Simulation summary

Crystal	Symmetry	System	Theory	Remark	Result	experiment
Pb4GeS4Se	R3m	-	N12	-	calculated minimum direct band gap 0.586 eV	-
chalcopyrite CdSnP$_2$	I$\bar{4}$2d, no. 122	biaxially strained by -1% in the (100) plane	B3PW91	-	calculated minimum direct band gap 1.497 eV	unstrained CdSnP2 (chalcopyrite, I-42d): band gap 1.15 eV
orthorhombic Ba$_4$YSbO$_8$	Cmmm, no. 65	-	SCAN	-	calculated minimum direct band gap 3.812 eV	-
hexagonal CaCdPH	P6$_3$mc, no. 186	-	hybrid DFT (HSE06)	-	calculated minimum direct band gap 2.319 eV; hole effective mass (harmonic mean over directions) 0.658 m_e	-
wurtzite GaP	P6$_3$mc, no. 186	sheared by +3.38% between the [1$\bar{1}$00] and [11$\bar{2}$0] axes	DD-r2SCANH	-	calculated minimum direct band gap 2.072 eV	GaP (wurtzite, P63mc): band gap 2.13 eV (nanostructure, 4 K)
trigonal Mg$_2$PbS$_3$	P$\bar{3}$m1, no. 164	-	DFT (r2SCAN)	-	calculated minimum direct band gap 2.458 eV	-
C2H8ClN5O	P-1	at 2 GPa	HSE06+D3	-	calculated minimum direct band gap 5.898 eV	-
titanite-type CaSi$_2$O$_5$	C2/c, no. 15	-	DD-PBE0	-	calculated minimum direct band gap 8.486 eV	-
cinnabar-type HgSe	-	pressurized to 2 GPa	r2SCAN+D3(BJ)	-	calculated minimum direct band gap 0.907 eV	HgSe (F-43m) at ambient pressure: band gap 0.0 eV (zero-gap material)
trigonal SnF$_2$O$_3$S$_2$	P3$_1$21, no. 152	-	HSE06+D3(BJ)	-	calculated minimum direct band gap 1.322 eV	-
monoclinic UCu$_2$P$_2$O$_{10}$	C2/m, no. 12	-	hybrid DFT (HSE06)	-	calculated minimum direct band gap 4.015 eV; largest atomic spin magnetic moment 0.788 Bohr magnetons	-
cubic K$_3$AsS$_4$	I$\bar{4}$3m, no. 217	using the Rb$_3$AsS$_4$ cell parameters	r2SCAN+D3(BJ)-ATM	-	calculated minimum direct band gap 2.531 eV	-
scheelite-type HfGeO$_4$	-	biaxially strained by +2.4% in the (110) plane	r2SCAN0	-	calculated minimum direct band gap 7.189 eV; median of the optical transition energies 12.55 eV	-
orthorhombic Be$_2$Pb$_3$S$_3$Se$_2$	Imm2, no. 44	-	hybrid DFT (HSE06)	-	calculated minimum direct band gap 0.269 eV	-
C8H6N2S6	P21/c	-	HSE06+D3(BJ)	-	calculated minimum direct band gap 1.364 eV; hole effective mass (harmonic mean over directions) 1.000 m_e	-
orthorhombic GaAl$_2$N$_3$	Amm2, no. 38	-	hybrid DFT (HSE06)	-	calculated minimum direct band gap 3.709 eV; hole effective mass (harmonic mean over directions) 0.513 m_e	GaAl2N3 (alloy, P63mc): band gap 4.87 eV (film, optical transmittance and reflectance)
trigonal HfPd$_2$O$_6$	P$\bar{3}$1m, no. 162	-	r2SCAN0	-	calculated minimum direct band gap 3.957 eV	-
monoclinic SrCaZr$_3$O$_8$	Cm, no. 8	-	DD-r2SCANH	-	calculated minimum direct band gap 7.012 eV	-
B20 RuSi	-	biaxially strained by +1.5% in the (111) plane	WC	-	calculated minimum direct band gap 0.302 eV	unstrained RuSi (P213): band gap 0.31 eV (activated resistivity)
AgAs$_2$BiSe$_6$	-	sheet	HSE06@PBE	-	calculated minimum direct band gap 1.581 eV	-
triclinic C$_{17}$H$_{22}$B$_{10}$	P$\bar{1}$, no. 2	pressurized to 4 GPa	DFT (LDA)	-	calculated minimum direct band gap 1.832 eV	-
CTe2	Pa-3	at 2 GPa	hybrid DFT (HSE06)	-	calculated minimum direct band gap 1.444 eV	-
cubic Ba$_2$CoNbO$_6$	Fm$\bar{3}$m, no. 225	using the Sr$_2$CoNbO$_6$ cell parameters	DFT (PBEsol)	doubtful: two programs disagree under PBEsol	calculated minimum direct band gap 0.669 eV	-
Au₂CdGeS₄	#31	cell parameters taken from Au₂ZnGeS₄	DFT (r2SCAN)	-	calculated minimum direct band gap 1.490 eV	-